Computed values

At the PBE+rVV10L level, AuInCr4S8 [F-43m] (spins alternating (001) planes) shows a magnetization M of 0.00 μB/atom.

At the EAM (force field) level, Al4NiPt3 [R3] ((0001) biaxial strain, ε = -0.5%) shows a cell volume per atom of 14.8 Å^3/atom.

According to GGA-PBEsol, B2 AuZn [Pm-3m] has a cell volume per atom of 15.3 Å^3/atom. Experiment gives it a volume of 15.48 Å³/atom (diffraction).

According to rVV10, Bi2Mg2Te5 [P-3m1] has a D_calc of 5.769 g/cm3, a ⟨dNN⟩ of 2.977 Å, a length of lattice vector a of 4.556 Å, a c-axis length of 17.68 Å and a mean distance d_avg of the 3 nearest atoms from the Mg site of 2.722 Å.

At the HSE level, AlInPSb [R3m] shows a computed Eg^dir of 0.888 eV.

According to PET-OMat-S (machine-learned potential), holmium mononitride [Fm-3m] has a cell volume per atom of 14.5 Å^3/atom. In the lab, it shows a volume of 14.47 Å³/atom (diffraction).

According to LDA, Sb2WO6 [Aea2] has a formation energy of -1.99 eV per atom.

According to r²SCAN, O6Pb2TiZr [P4/mmm] (remark: doubtful) has a CBM effective mass of 0.82 m_0.